formula, symmetry, system, measured, method, remark, result
Al5Si4C4N5(11-20) slab, No. 156, against: TiO2, -, "HSE06, as a correction to r2SCAN+rVV10", -, IP_HSE06 4.90 eV; EA (HSE06) 3.91 eV
KSrTiTaN4, No. 129, -, -, r²SCAN, -, shear modulus 45 GPa; modulus of elasticity in tension 118 GPa
CuMg2AlTe4, No. 7, -, -, "the study of doping limits (r2SCAN+rVV10, against HSE06's band edges)", -, p-type dopability limit above the valence band edge 0.46 eV; CBM energy minus n-type Fermi-level pinning energy 1.36 eV; doping limit (lesser of n-type and p-type) 0.46 eV
Y2RhPt5, P-3m1, -, -, r²SCAN, -, volume 17.0 Å³/atom
PbSnP2S6, No. 4, -, -, HSE, -, computed VBM–CBM gap 2.60 eV
Na9Ba10AgTe10F10, No. 81, -, -, r2SCAN+rVV10, -, formation energy from the elements -2.50 eV atom⁻¹
Sc15VFeRu8Pt7, No. 160, -, -, r²SCAN, the magnetic order is undecided, maximum on-site magnetic moment 2.24 Bohr magnetons; spontaneous magnetization 0.01 T; absolute value of the spin polarization at EF 16 %
orthorhombic LaGaO3, No. 62, -, "band gap 4.4 eV, band gap 4.4 eV (orthorhombic perovskite), density 7.208 g/cm³ (perovskite, from unit-cell volume)", HSE, -, computed Eg (direct) 5.56 eV; computed band gap with SOC 5.45 eV; ρ_calc 7.23 g/cm3; energy above the convex hull of competing phases 14 meV per atom
BiCuS2, No. 12, -, BiCuS2 (Pnma): band gap 1.65 eV (approximate value), HSE, -, computed VBM–CBM gap 1.19 eV
Li6La2Al6Ti2O19, No. 148, -, -, r2SCAN+U, -, formation energy from the elements -3.02 eV atom⁻¹
WMo2Se2S12, No. 149, -, -, HSE06+D3, -, volume 23.1 Å³/atom
La4AgTe12, No. 8, -, -, r2SCAN+rVV10, -, net spin moment 0.00 μB/atom
Ti17Si7, No. 97, -, -, r²SCAN, -, volume 15.8 Å³/atom
Gd3Si6N11, P4bm, -, -, HSE, -, computed Eg (direct) 4.14 eV; computed band gap with SOC 3.97 eV
YCuSe2, No. 156, -, -, DD-r2SCANH with spin-orbit coupling, -, computed VBM–CBM gap 1.99 eV
Pd7PtIn2Al2, No. 6, -, -, r2SCAN+rVV10, -, K0 169 GPa